Calculated properties

At the PBEsol level, titanium(IV) oxide(B) (uniaxially strained by +3.6% along [010], zero transverse strain) shows a direction-averaged hole mass m_h (harmonic mean) of 3.344 m0. Measurements on unstrained TiO2 (anatase, I41/amd) find a hole mass of 0.8 m_e.
According to PBE, VWTaC3 (P3m1) has a density of states N(E) averaged over approximately E_F ± 0.2 eV of 0.481 states/eV per atom.
According to LDA, WC-type tungsten mononitride (biaxially strained by -1.5% in the (0001) plane) has a density of states N(E) averaged over approximately E_F ± 0.2 eV of 0.479 states/eV per atom, a Fermi-surface average of v_F of 7.533 10⁵ m/s, an elastic strain energy of 9.189 meV atom⁻¹ and an avg. in-plane stress (+ = tension) of -10.35 GPa.
According to rev-vdW-DF2, a two-dimensional (2D) nanosheet of BO2N (uniaxial strain of +1% in the sheet plane, transverse to the shortest primitive vector) has an elastic strain energy of 0.665 meV atom⁻¹ and a uniaxial stress as force per unit width (positive for tension) of 1.304 N/m.
At the LDA level, NbSn2S3Se3 (P3m1) (-4.5% biaxial strain in the (0001) plane, other dimensions held) shows a Fermi-level density of states of 0.240 states/eV per atom.
According to PBEsol, SiSn (I2_12_12_1) has a transverse sound velocity v_t of the polycrystalline aggregate of 2.838 km/s and a Debye temperature from elastic constants of 314.4 K.
According to PBE+D3(BJ), VSSe (P3m1) has a formation energy of -0.84 eV per atom.
According to PBE, a two-dimensional (2D) nanosheet of WSeTe (ε_biax = +2.4% in plane) has an elastic strain energy of 13.92 meV atom⁻¹ and an average in-plane stress σ_2D (+ tensile, − compressive) of 2.643 N/m.
According to PBEsol, SrMg2Tl (P4/mmm) has a formation energy of -0.10 eV per atom.
At the HSE06@PBE level, InS (indium(II) sulfide) (P6_3/mmc) shows a calculated band gap of 1.52 eV. In experiments on InS (orthorhombic, Pnnm), the band gap is 2.07 eV (4.2 K).
At the PBE+D3 level, β-mercury(II) sulfide shows an average volume per atom of 25.2 Å³ per atom. As measured, HgS (F-43m) has a volume of 25.05 Å³/atom (diffraction).
At the HSE06@PBE level, WMoS3Se (Cm) (+1.5% (100) biaxial strain, out-of-plane dimension fixed) shows a calculated band gap of 1.18 eV.